Computed values

ordered BaAgAs0.5Sb0.5 [#38]
functional: DFT (PBEsol)
volume: 28.6 Å³ per atom

SnTaVS6 [#8], atomically thin sheet, number of layers: 1
functional: r²SCAN+D3(BJ)
formation energy: -0.89 eV per atom

WAlN2 [#156]
functional: DFT (PBEsol)
density of states within about 0.4 eV of the Fermi level: 0.249 states/eV per atom

BeZnSn2As4 [#121]
functional: r2SCAN meta-GGA
volume: 23.8 Å³ per atom

wolframite-type MgMoO4 [#13], substitutional iridium on the magnesium site, 1/4 substitution
functional: DSH
remark: doubtful
calculated widest gap near the Fermi level: 1.237 eV
measured: MgMoO4 (C2/m): optical gap = 4.97 eV (the energy at which the edge's Urbach tails converge, from 100 to 500 K, by optical absorption, on a single crystal)

MgPtCuIn(110) [#216], 4.5 Å thick film
functional: DFT (PBEsol)
surface energy: 1.04 J/m²

TcP3(010) [#62], 6.1 Å thick film
functional: vdW-DF3-opt1
remark: doubtful: it includes the strain energy of another functional's geometry
surface energy: 1.76 J/m²

YHf11In16 [Cmmm]
functional: HSE06 hybrid DFT
density of states within about 0.4 eV of the Fermi level: 0.500 states/eV per atom